MgZr2Ti [P4/mmm] by LAK -> calculated band gap 0.00 eV
Ti4Mo [I4/m] by DFT (r2SCAN) -> volume 16.8 Å³ per atom
MgY2F8 [C2/m, No. 12], -1.5% uniaxial strain parallel to [010] by revPBE0 -> calculated band gap 10.54 eV
LaLuO3 [Pmn2_1, No. 31] by DFT (r2SCAN) -> mean distance from Lu to its 6 nearest neighbours 2.326 Å
Sc4SnC2Sb [P-6m2] by PET-OMAD-S (machine-learned potential) (remark: without LO-TO splitting) -> highest zone-center phonon 504 cm⁻¹
NbFeCoSi [F-43m] by DFT (r2SCAN) (remark: without LO-TO splitting) -> highest zone-center phonon 298 cm⁻¹
TiZrPtS6 [P3m1] by rVV10 -> formation energy -1.19 eV per atom
BaRhSiO6 [P312, No. 149] by DFT (PBEsol) -> magnetic moment 0.13 μB per atom
Sr3In4O9 [R32, No. 155] by DFT (r2SCAN) -> volume 14.7 Å³ per atom
HfZrMoN3 [P-6m2] by DFT (PBEsol) (remark: doubtful) -> resistivity from phonons at 300 K (in the basal plane) 135.1 μΩ cm, resistivity from phonons at 300 K (along c) 171.2 μΩ cm, electron-phonon coupling constant λ 1.452, electrons' mean free path at 300 K 1.303 nm
Zn2Si2P2SbAs [P1] by hybrid DFT (HSE06) -> calculated band gap 1.49 eV
Ge2Si5C [Cmm2, No. 35] by WC (remark: doubtful: it includes the strain energy of another functional's geometry) -> formation energy 0.24 eV per atom
AsSe2 [P2_1, No. 4] by r²SCAN+D3(BJ) -> density 5.023 g/cm³, mean distance to the nearest neighbour 2.369 Å, lattice constant a 7.506 Å, lattice constant b 10.45 Å, lattice constant c 8.161 Å, β of the conventional cell 105.8 °
ordered Mg0.5Cd0.5S [P3m1, No. 156], -2% uniaxial strain parallel to [1-100] by hybrid DFT (HSE06) -> calculated smallest direct gap 2.808 eV
C15 Laves phase BaPd2 by DFT (LDA) -> formation energy -0.65 eV per atom
MgCa3O4 [P-43m], on the lattice of MgCd3O4 by DFT (PBEsol) -> lowest optical phonon at the zone centre (negative if imaginary) 147.3 cm⁻¹
Rh2Cd3AuZn6 [I4mm, No. 107] by DFT (r2SCAN) -> density of states within about 0.4 eV of the Fermi level 0.295 states/eV per atom, highest zone-centre vibration of the computed cell 230.7 cm⁻¹
V3Re [Cmmm, No. 65] by hybrid DFT (HSE06) -> volume 13.3 Å³ per atom
Sc5Y3N8 [R-3m] by PET-MAD-S 1.6 (machine-learned potential) -> bulk modulus 169 GPa
RbKZn2As2 [P-3m1] by WC -> hole mass (harmonic mean over directions) 0.070 m_e
Hf2RhAu [P4/mmm, No. 123] by hybrid DFT (HSE06) -> calculated band gap 0.00 eV
AlZn3GaSe6 [R3m, No. 160], with the lattice vectors of ScZn3GaSe6 by r²SCAN+D3(BJ) -> mean distance to the nearest neighbour 2.451 Å, mean distance from the Al site to its 6 nearest neighbours 2.630 Å
Li2TiN2 [P-3m1, No. 164], with the lattice vectors of Li2HfN2 by WC -> calculated smallest direct gap 1.290 eV
MoO3-II, +1.5% uniaxial strain parallel to [001] by r²SCAN+rVV10 -> lowest optical phonon at the zone centre (negative if imaginary) 96.45 cm⁻¹
ordered Cs0.5K0.5InO [Cm, No. 8], strained +2.4% in shear between [001] and [010] by HISS -> calculated band gap 1.41 eV
wurtzite-derived Zn2PN3, under uniaxial strain of +2% in the [100] direction, other dimensions fixed by r²SCAN+D3(BJ) -> calculated smallest direct gap 3.786 eV
PbSn2ZnS4 [Cm], -3% biaxial strain in the (100) plane by DFT (PBEsol) -> lowest optical phonon at the zone centre (negative if imaginary) 49.66 cm⁻¹
AlB2-type MnB2, strained +2.25% in shear between [0001] and [11-20] by DFT (PBEsol) (remark: doubtful: the result may have an error that comes from the set-up or the analysis) -> largest spin moment on one atom 2.123 μB; vs experiment: unstrained MnB2 (P6/mmm): ordered moment 2.6 μB (powder, for Mn, neutron diffraction)
LuTaO4 [I4_1/a, No. 88] by DFT (PBEsol) -> hole mass (harmonic mean over directions) 1.885 m_e, highest zone-centre vibration of the computed cell 797.4 cm⁻¹
Na2MgBrClI2 [Immm, No. 71] by DFT (PBEsol) -> electron effective mass 0.47 electron masses
YPd2Sn [Fm-3m, No. 225] by hybrid DFT (HSE06) (remark: doubtful: differences from other cells or methods may come from unequal k-meshes, smearings or other settings) -> lowest optical phonon at the zone centre (negative if imaginary) 55.91 cm⁻¹
La2CdSi [Pmmm, No. 47] by MACE-MPA-0 (machine-learned potential) (remark: doubtful: it relaxed to a cell whose proportions differ from the given one's by over 8%) -> bulk modulus 53 GPa